RbY<sub>2</sub>InS<sub>4</sub> [P-6m2, #187] was studied in DFT (r2SCAN), where its theoretical energy band gap equals 2.00 eV.
Within DFT-LDA, BeZnSTe [R3m, #160] (+1.6% uniaxial strain along [0001]) is found to have a theoretical energy band gap of 0.62 eV.
Within r²SCAN+SOC, LuGeS [P4/nmm] is found to have a theoretical energy band gap of 0.00 eV.
CuCN [P6mm, #183] was studied in HSE06+D3(BJ), where its theoretical energy band gap equals 2.05 eV.
RhNiSi<sub>4</sub> [R-3m, #166] was studied in OFR2, where its theoretical energy band gap equals 0.00 eV.
ordered BeTe<sub>0.5</sub>S<sub>0.5</sub> [P2/m, #10] was studied in r²SCANh, where its theoretical energy band gap equals 2.71 eV.
Within HSEsol, In<sub>4</sub>BAs<sub>2</sub>PSb<sub>2</sub> [Cm, #8] is found to have a theoretical energy band gap of 0.49 eV.
rhombohedral Ba<sub>2</sub>BiSbO<sub>6</sub> (+1% biaxial strain in the (0001) plane) was studied in DD-RSH-CAM, where its theoretical energy band gap equals 3.66 eV.
Ti<sub>2</sub>TaW<sub>2</sub>N<sub>5</sub> [P3m1, #156] was studied in hybrid DFT (HSE06), where its theoretical energy band gap equals 0.00 eV.
As measured, unstrained TaV2 (C-15, Fd-3m) has a band gap of 0 eV (a metal, no gap). Within HISS, TaV<sub>2</sub> Laves phase [Fd-3m, #227] (+0.8% biaxial strain in the (111) plane) is found to have a theoretical energy band gap of 0.00 eV.
SrMg<sub>2</sub>F<sub>6</sub> [P-31m, #162] was studied in evGW0@r²SCAN, where its theoretical energy band gap equals 11.94 eV.
half-Heusler LiZnSb was studied in GW (G0W0@PBE), where its theoretical energy band gap equals 1.28 eV.
As measured, unstrained MoTe2 (2H) has a band gap of 1.0 eV (bulk, approximate value). Within GW (G0W0@r²SCAN), 3R-MoTe<sub>2</sub> [R3m, #160] (-1.5% biaxial strain in the (0001) plane) is found to have a theoretical energy band gap of 1.17 eV.
Experiment gives CuGaO2 (R-3m) a band gap of 2.55 eV (powder, optical absorption). Within hybrid DFT (HSE06), delafossite CuGaO2 [R-3m] is found to have a theoretical energy band gap of 2.44 eV.
Within sX-LDA, Zr<sub>4</sub>O [Pm-3m, #221] is found to have a theoretical energy band gap of 0.00 eV.
Experiment gives unstrained ZnS (2H, P63mc) a band gap of 3.91 eV (2 K, gap at Gamma). Within hybrid DFT (HSE06), hexagonal ZnS (+1.5% shear strain between [0001] and [11-20]) is found to have a theoretical energy band gap of 3.44 eV.